Crystal	Symmetry	System	Theory	Remark	Result	experiment
full-Heusler LiIrGa2	-	(110) surface plane, thickness t = 6.4 Å	PBEsol	-	density of states within about 0.2 eV of the Fermi level 0.438 states/eV per atom	-
zinc blende aluminum nitride	-	(110) surface plane, thickness t = 13.8 Å	r2SCAN	-	ionization energy 5.8 eV	AlN (P63mc): ionisation energy 9.5 eV (air-exposed epitaxial film, unchanged after sputter and anneal, synchrotron ARUPS)
yttrium cadmium zirconium oxide (Y2CdZrO6)	P21/c, No. 14	-	MACE-MPA-0 (machine-learned potential)	-	lowest optical phonon at the zone centre (negative if imaginary) 42.07 cm⁻¹	-
intermetallic Ta2Mo3	Fmmm, No. 69	(010) surface plane, thickness t = 9.2 Å	r2SCAN	doubtful	density of states within about 0.2 eV of the Fermi level 0.705 states/eV per atom	-
ThGe2	Cmmm	-	r2SCAN+D3(BJ)-ATM	-	density of states within about 0.2 eV of the Fermi level 0.332 states/eV per atom	-
K2MnF4	I4/mmm	(001) surface, 13.1 Å film	LDA	-	electron affinity 1.3 eV	-
HfZrTi2N4	I4/mmm	Ta substituting for Hf, 1 in 4	PBEsol	-	density of states within about 0.4 eV of the Fermi level 0.416 states/eV per atom	-
manganese aluminum carbide (Mn3AlC)	Pm-3m, No. 221	-	revTPSS	-	density of states within about 0.4 eV of the Fermi level 0.876 states/eV per atom; spin polarisation near the Fermi level -20.27 %; largest spin moment on one atom 2.741 μB	ordered moment 1.25 μB (perovskite type, for Mn)
Rh	Fm-3m	(001) surface, 5.7 Å film	LDA	-	density of states within about 0.2 eV of the Fermi level 1.587 states/eV per atom	-
strontium niobium carbide (SrNb3C6)	R3m, No. 160	-	PET-MAD-S 1.6 (machine-learned potential)	-	volume 13 Å³ per atom	-
tin silicide (SnSi5)	C2/m, No. 12	-	LDA	-	lattice constant a 13.11 Å; lattice constant b 3.944 Å; lattice constant c 11.20 Å	-
zabuyelite (lithium carbonate)	-	(001) surface plane, thickness t = 11.2 Å	optB88-vdW	doubtful: it includes the strain energy of another functional's geometry	surface energy 0.4 J/m²	-
indium aluminum gallium arsenide (In3AlGa4As8)	Pm, No. 6	-	LDA	doubtful: the gap is so narrow that the bands may be inverted	electron effective mass 0.02 electron masses	-
niobium titanium nitride (NbTiN2)	P-3m1, No. 164	(10-10) surface plane, thickness t = 10.1 Å	PBEsol	-	density of states within about 0.2 eV of the Fermi level 0.542 states/eV per atom	-
intermetallic CdCu2	I41/amd, No. 141	-	r2SCAN	-	volume 14 Å³ per atom	-
GeCSi6	Cm, No. 8	-	LDA	-	volume 17 Å³ per atom	-
Si3H	-	sheet	HSE06	-	electron affinity 3.4 eV	-
Al6As2PSb3	P31m	-	PBEsol	-	bulk modulus 62 GPa	-
intermetallic Fe2Co5	-	(100)-oriented film, ~8 Å thick ({310} of the parent cubic lattice), outermost Fe replaced by Ru	PW91	-	magnetic moment 1.8 μB per atom	-
yttrium tantalum silicide (YTaSi2)	Pmc21, No. 26	-	RPBE	-	density of states within about 0.2 eV of the Fermi level 0.268 states/eV per atom	-
YInTeSe	R3m, No. 160	-	LDA	doubtful: it includes the strain energy of another functional's geometry	formation energy -1.2 eV per atom	-
zinc-blende GaAs	F-43m	(110) surface, 12.1 Å film	SCAN	-	ionization energy 5.1 eV	ionisation energy 5.47 eV ((110) face)
GaTe	P-3m1	Cd substituting for Ga, 1 in 18	PBE	-	lattice constant a 4.106 Å; lattice constant c 7.175 Å; mean distance from the doped site to its 6 nearest neighbours 3.022 Å; change in volume per atom 0.239 %	-
Ga2PAs	P3m1, No. 156	(11-20) surface plane, thickness t = 5.9 Å	revPBE	-	ionization energy 5.3 eV	-